Computed values

| formula | symmetry | system | functional | calculated energy band gap [eV] | expt. |
|---|---|---|---|---|---|
| SnTaSe$_{4}$ | - | two-dimensional (2D) nanosheet | revPBE | 0.00 | - |
| GeSiO$_{4}$ | Cmmm, #65 | biaxial ε$_{∥}$ = +2.4%, (001) plane | PBE+SOC | 2.80 | - |
| Sb$_{2}$S$_{3}$ | C2/m, #12 | - | GW (G0W0@PBE) | 1.18 | Sb2S3 (Pnma): band gap 1.7 eV (0 K) |
| β-MoGe2 | I4/mmm | +1% biaxial strain in the (001) plane | PW91 | 0.00 | unstrained MoGe2 (phase not stated): band gap 0 eV (metallic, no gap) |
| PtNiGeSi | P21 | +1% biaxial strain in the (100) plane | GGA-PBEsol | 0.00 | - |
| Ge$_{2}$Al$_{2}$Te$_{5}$ | P-3m1, #164 | - | HSE | 0.00 | - |
| Zn$_{3}$Cd$_{2}$MgSe$_{6}$ | P31m, #157 | +2.4% [1-100] uniaxial strain, lateral dimensions fixed | HSE06@PBE | 2.08 | - |
| ReTe$_{2}$ | Pa-3, #205 | - | HSE | 0.00 | - |
| TaSi$_{5}$Ge$_{6}$ | P-4m2, #115 | 4 GPa | vdW-DF | 0.00 | - |
| cubic SrF$_{2}$ | Fm-3m, #225 | 8 GPa | GW (G0W0@PBE) | 10.46 | - |
| SnNiFe$_{2}$ | Ama2, #40 | - | GGA-PBEsol | 0.00 | - |
| MoWTe$_{4}$ | P-6m2, #187 | 1 GPa | optB88-vdW | 0.69 | - |
| Pt2SSeTe2 | P3m1 | - | LDA | 0.00 | - |
| SnPb$_{2}$Se$_{2}$Te | P3m1, #156 | 1.5 GPa | GGA-PBE | 0.20 | - |
| wurtzite CdSe | P63mc | - | PBEsol0 | 1.93 | band gap 1.74 eV (hexagonal) |
| Ba2YInSe5 | Cmc21 | -1% biaxial strain in the (001) plane | HSE06@PBE | 2.05 | unstrained Ba2YInSe5 (Cmc21): band gap 2.31 eV (powder, diffuse reflectance) |
| Hf$_{2}$PbSiO$_{8}$ | P3m1, #156 | same cell size and shape as PbGe$_{2}$SiO$_{8}$ | GGA-PBE | 0.64 | - |
| willemite-II Si$_{3}$N$_{4}$ | I-43d, #220 | 4 GPa | GGA-PBEsol | 3.97 | Si3N4 (cubic spinel, Fd-3m) at ambient pressure: band gap 4.8 eV (powder, soft X-ray absorption and emission spectroscopy) |
| SnGeSi2O8 | Immm | +1.5% shear strain between [001] and [100] | HSE | 4.42 | - |
| SnSe$_{2}$ | - | two-dimensional (2D) nanosheet | LDA+SOC | 0.62 | - |
| demicheleite-(Br) (BiSBr) | - | - | PBE+D3(BJ) | 1.88 | band gap 1.95 eV (experimental value quoted from Springer Materials) |
| zinc-blende CuCl | - | biaxial ε$_{∥}$ = +1.5%, (110) plane | HSE | 2.30 | unstrained CuCl (F-43m): band gap 3.4 eV (4 K) |
| Mg2CaHgO4 | R3m | at 10 GPa | vdW-DF | 1.66 | - |
| tetragonal BaO$_{2}$ | - | ε_[100] = +2%, uniaxial | LDA (VWN) | 1.99 | - |